First-principles data

Pb(OH)I [Pnma] by G₀W₀@r2SCAN → electrons' onset of fast impact ionisation by G0W0 6.74 eV, theoretical band gap by G0W0, as the ionisation rates use it 4.37 eV, holes' onset of fast impact ionisation by G0W0 7.3 eV, lifetime of electrons 15 eV above the conduction bottom by G0W0 0.71 fs
Sr3GeO5 [I4cm] by G₀W₀@r2SCAN → electrons' onset of fast impact ionisation by G0W0 10.97 eV, theoretical band gap by G0W0, as the ionisation rates use it 5.32 eV, holes' onset of fast impact ionisation by G0W0 13.9 eV, lifetime of electrons 15 eV above the conduction bottom by G0W0 1.47 fs
CsNbOBr4 [C2] by G₀W₀@r2SCAN → electrons' onset of fast impact ionisation by G0W0 8.73 eV, lifetime of electrons 15 eV above the conduction bottom by G0W0 1.59 fs, theoretical band gap by G0W0, as the ionisation rates use it 3.94 eV
chalcopyrite ZnSiAs2 [I-42d] by G₀W₀@r2SCAN → electrons' onset of fast impact ionisation by G0W0 4.93 eV, theoretical band gap by G0W0, as the ionisation rates use it 1.94 eV, holes' onset of fast impact ionisation by G0W0 4.6 eV, lifetime of electrons 15 eV above the conduction bottom by G0W0 0.51 fs [experiment: band gap 1.7 eV (chalcopyrite, 300 K, direct)]
MgBe2Se3 [Cmc2_1] by G₀W₀@r2SCAN → electrons' onset of fast impact ionisation by G0W0 7.84 eV, theoretical band gap by G0W0, as the ionisation rates use it 5.18 eV, holes' onset of fast impact ionisation by G0W0 12.1 eV, lifetime of electrons 15 eV above the conduction bottom by G0W0 0.59 fs
Mg(OH)F [Pnma] by G₀W₀@r2SCAN → electrons' onset of fast impact ionisation by G0W0 17.91 eV, theoretical band gap by G0W0, as the ionisation rates use it 9.24 eV, holes' onset of fast impact ionisation by G0W0 18.2 eV
ZnGa2O4 spinel by G₀W₀@r2SCAN → electrons' onset of fast impact ionisation by G0W0 12.9 eV, holes' onset of fast impact ionisation by G0W0 12.1 eV, lifetime of electrons 15 eV above the conduction bottom by G0W0 4.12 fs, theoretical band gap by G0W0, as the ionisation rates use it 4.98 eV
h-YInO3 by G₀W₀@r2SCAN → electrons' onset of fast impact ionisation by G0W0 9.93 eV, theoretical band gap by G0W0, as the ionisation rates use it 4.03 eV, holes' onset of fast impact ionisation by G0W0 12.0 eV, lifetime of electrons 15 eV above the conduction bottom by G0W0 1.57 fs [experiment: band gap 3.8 eV (powder, diffuse reflectance edge)]
BaMg2S3 [Immm] by G₀W₀@r2SCAN → electrons' onset of fast impact ionisation by G0W0 8.87 eV, theoretical band gap by G0W0, as the ionisation rates use it 3.79 eV, holes' onset of fast impact ionisation by G0W0 10.8 eV, lifetime of electrons 15 eV above the conduction bottom by G0W0 0.74 fs
orthorhombic Sr2Si by G₀W₀@r2SCAN → electrons' onset of fast impact ionisation by G0W0 2.95 eV, theoretical band gap by G0W0, as the ionisation rates use it 0.94 eV, lifetime of electrons 15 eV above the conduction bottom by G0W0 0.27 fs
Zn4TeS3 [R3m] by G₀W₀@r2SCAN → electrons' onset of fast impact ionisation by G0W0 7.91 eV, theoretical band gap by G0W0, as the ionisation rates use it 1.52 eV, holes' onset of fast impact ionisation by G0W0 11.6 eV, lifetime of electrons 15 eV above the conduction bottom by G0W0 0.67 fs
HfSnS3 [Pnma] by G₀W₀@r2SCAN → electrons' onset of fast impact ionisation by G0W0 5.49 eV, theoretical band gap by G0W0, as the ionisation rates use it 1.69 eV, holes' onset of fast impact ionisation by G0W0 4.7 eV, lifetime of electrons 15 eV above the conduction bottom by G0W0 0.53 fs